When wurtzite-derived Mg2SbN3 is calculated with r²SCAN, the bulk modulus is 125 GPa.
We ran r2SCAN+rVV10 on In2BiSe (I41/amd) and found that its bulk modulus is 56 GPa.
When Ti7TaC8 (Fm-3m) is calculated with r²SCAN, the bulk modulus is 273 GPa.
When Cu2S (P43212) is calculated with r²SCAN, the bulk modulus is 103 GPa.
We ran r²SCAN on Sr2Si3 (No. 11) and found that its bulk modulus is 49 GPa.
When dhcp La is calculated with r2SCAN+rVV10, the bulk modulus is 23 GPa. Measurements on La (P63/mmc) find a bulk modulus of 27.9 GPa (α, dhcp).
We ran r²SCAN on gamma-Sn3N4 and found that its bulk modulus is 187 GPa. When it is measured, the bulk modulus is 158 GPa (powder, high-pressure X-ray diffraction in argon).
When Ca2Pt7InAs3 (No. 119) is calculated with r²SCAN, the bulk modulus is 143 GPa.
When La4Zn3O9 (No. 14) is calculated with r²SCAN, the bulk modulus is 108 GPa.
When Ti8CN4 (P-4m2) is calculated with r²SCAN, the bulk modulus is 215 GPa.
We ran r2SCAN+rVV10 on KAgTe (No. 129) and found that its bulk modulus is 28 GPa.
When Al7Ta16SbO48 (No. 69) is calculated with r²SCAN, the bulk modulus is 226 GPa.
When Bi2SbSe3 (No. 164) is calculated with r2SCAN+D4, the bulk modulus is 32 GPa.
We ran r²SCAN on orthorhombic Ca3AsN and found that its bulk modulus is 65 GPa.
When Al16Ti7RuO40 (No. 42) is calculated with r²SCAN, the bulk modulus is 202 GPa.
We ran r2SCAN+U on KTh2V3O12 (No. 15) and found that its bulk modulus is 74 GPa.